Task: estimate the r2SCAN+rVV10 result for Sr<sub>2</sub>SCl<sub>2</sub> (#166).
Answer: ΔH<sub>f</sub> -2.69 eV per atom

Q: What does mBEEF give for TiFeO<sub>3</sub> (#38)?
A: The ΔH<sub>f</sub> is -2.48 eV per atom.
In the lab, TiFeO3 (R-3) shows a formation enthalpy of -1246.4 kJ/mol (298 K).

Q: What does r2SCAN give for TiNbMoGe (#99)?
A: The ΔH<sub>f</sub> is -0.36 eV per atom.

Q: What does r2SCAN give for AuSb<sub>2</sub> (#58)?
A: The ΔH<sub>f</sub> is -0.04 eV per atom.
Experiment gives AuSb2 (Pa-3) a formation enthalpy of -16.2 kJ/mol (298 K, solution calorimetry in liquid Sb).

Task: estimate the LDA result for CaGeF6 (Fm-3m).
Answer: ΔH<sub>f</sub> -3.25 eV per atom

Q: What does LDA give for ScTi7 (P-6m2)?
A: The ΔH<sub>f</sub> is 0.02 eV per atom.

Q: What does r2SCAN+D3(BJ) give for Na<sub>2</sub>GaAlO<sub>4</sub> (#82)?
A: The ΔH<sub>f</sub> is -2.50 eV per atom.

Task: estimate the PBEsol result for Si7C5 (P31m).
Answer: ΔH<sub>f</sub> -0.03 eV per atom

Task: estimate the PBEsol result for LiTiPtIn (#216).
Answer: ΔH<sub>f</sub> -0.69 eV per atom

Q: What does PET-MAD-S 1.6 (machine-learned potential) give for TaWMoP<sub>3</sub> (#8)?
A: The ΔH<sub>f</sub> is -0.68 eV per atom.

Q: What does PBEsol give for SrCaAuAs (#216)?
A: The ΔH<sub>f</sub> is -0.94 eV per atom.

Q: What does HSE06 give for LaNiB2 (Amm2)?
A: The ΔH<sub>f</sub> is -0.24 eV per atom.

Task: estimate the TM result for Y2HfInN (P4/mmm).
Answer: ΔH<sub>f</sub> -0.98 eV per atom

Task: estimate the PET-OMat-S (machine-learned potential) result for LiNi<sub>2</sub>Si (#225).
Answer: ΔH<sub>f</sub> -0.51 eV per atom

Q: What does SevenNet-l3i5 (machine-learned potential) give for Al4HfTiO10 (Amm2)?
A: The ΔH<sub>f</sub> is -3.08 eV per atom.

Q: What does MACE-MPA-0 (machine-learned potential) give for Zr<sub>4</sub>Ti<sub>3</sub>NbGe<sub>4</sub> (#121)?
A: The ΔH<sub>f</sub> is -0.76 eV per atom.